First-principles data

monoclinic SbSc$_{2}$BN$_{4}$ (space group No. 8), P = 5 GPa by PBE -> volume 12 Å³/atom
V2CN (space group P4/mmm), -2.4% biaxial strain in the (110) plane by PBE -> out-of-plane strain ε$_{⊥}$ for the (110) orientation 1.128 %
monoclinic Ta$_{2}$NbCrV$_{2}$C$_{4}$ (space group No. 6) by WC -> average DOS within approximately ±0.2 eV of the Fermi level 0.598 states/eV per atom, largest atomic spin magnetic moment 0.001 Bohr magnetons
orthorhombic AlBAs$_{2}$ (space group No. 35) by LDA -> average DOS within approximately ±0.2 eV of the Fermi level 0.090 states/eV per atom
trigonal ScCu$_{2}$InO$_{4}$ (space group No. 164) by PBEsol -> density 5.546 g cm⁻³, average nearest-neighbor distance 1.900 Å, a-axis length 3.256 Å, c-axis lattice parameter 11.44 Å, average distance from the In site to its 6 nearest neighbors 2.173 Å
rhombohedral ZrTi$_{3}$MoN$_{5}$ (space group No. 160), (0001) in-plane biaxial strain of -0.8% by PBEsol -> out-of-plane strain ε$_{⊥}$ for the (0001) orientation 0.689 %
wurtzite BN, (10-10) in-plane biaxial strain of +1.6% by PBEsol (remark: without LO-TO splitting) -> highest phonon wavenumber at q = 0 (without LO–TO splitting) 1096 cm^-1 [lab value: unstrained BN (hexagonal, AA' stacking, P63/mmc): highest zone-centre phonon = 1366 cm⁻¹ (Raman spectroscopy)]
orthorhombic CSi$_{3}$ (space group No. 42) by PET-MAD-S 1.6 (machine-learned potential) -> volume 15 Å³/atom
orthorhombic HgGeSe$_{2}$ (space group No. 31), (001) in-plane biaxial strain of +1.2% by PET-MAD-S 1.6+D3(BJ) (machine-learned potential) (remark: doubtful: it relaxed to a cell whose proportions differ from the given one's by over 8%) -> volume 25 Å³/atom
rhombohedral Li$_{2}$Ca$_{4}$AgCd (space group No. 166) by PBE -> lowest optical phonon frequency at Γ (imaginary shown as negative) 55.72 cm^-1
tetragonal Sr$_{2}$HfTiO$_{6}$ (space group No. 123) by PBE (remark: doubtful) -> directionally averaged hole effective mass (harmonic mean) 1.278 m_0
monoclinic Si$_{2}$GeO$_{6}$ (space group No. 5) by WC (remark: doubtful) -> directionally averaged hole effective mass (harmonic mean) 3.494 m_0
rhombohedral GeTe by PBE -> lowest optical phonon frequency at Γ (imaginary shown as negative) 109.7 cm^-1
wurtzite MgO (space group P63mc) by PBE0@PBE -> computed energy gap 5.8 eV [lab value: MgO (magnesia, Fm-3m): band gap = 7.8 eV]
monoclinic HgZn$_{7}$SeTe$_{7}$ (space group No. 6), uniaxial strain ∥ [001]: +2%, transverse dimensions constant by PBE -> directionally averaged hole effective mass (harmonic mean) 0.156 m_0, E$_{strain}$ 2.871 meV per atom, applied uniaxial stress (σ > 0 for tension) 1.637 GPa
trigonal Ga$_{3}$AsSb$_{2}$ (space group No. 156), uniaxial strain ∥ [1-100]: +3.6%, transverse dimensions constant by PET-MAD-S 1.6 (machine-learned potential) -> E$_{strain}$ 10.54 meV per atom, applied uniaxial stress (σ > 0 for tension) 3.412 GPa
Cs2IrCl3I3 (space group R3m) by PW91 -> magnetic moment per atom 0.1 μB/atom
monoclinic Ru$_{2}$Rh (space group No. 15) by PET-MAD-S 1.6 (machine-learned potential) -> heat of formation 0.0 eV atom⁻¹
hexagonal Hf$_{2}$V (space group No. 187) by PBEsol -> average DOS within approximately ±0.2 eV of the Fermi level 1.029 states/eV per atom, average v$_{F}$ 2.739 10⁵ m/s
rhombohedral Ru$_{2}$Cu$_{5}$Al$_{5}$ (space group No. 146), (0001) in-plane biaxial strain of -2% by AM05 -> average DOS within approximately ±0.4 eV of the Fermi level 0.430 states/eV per atom
monoclinic HfSn$_{3}$S$_{3}$Se$_{5}$ (space group No. 6), (001) in-plane biaxial strain of -1.5% by r2SCAN0 (remark: doubtful: the step to a band edge, which was taken from another method's bands, may not hold here) -> computed lowest direct band-gap energy E$_{dir}$ 1.622 eV
trigonal Sn$_{5}$Si$_{7}$ (space group No. 156) by LDA -> volume 25 Å³/atom
rhombohedral PtNi$_{3}$Si$_{4}$ (space group No. 146), (0001) in-plane biaxial strain of -4.5% by PET-OMat-S (machine-learned potential) -> volume 12 Å³/atom
beta-HGaO$_{2}$ (space group No. 31) by r²SCAN -> a-axis length 2.966 Å, cell parameter along the b axis 4.338 Å, c-axis lattice parameter 4.906 Å, density 5.406 g cm⁻³, average nearest-neighbor distance 1.380 Å, shortest distance between gallium and a neighbouring atom 1.942 Å [lab value: HGaO2 (orthorhombic, Pnma): density = 5.23 g/cm³ (298 K)]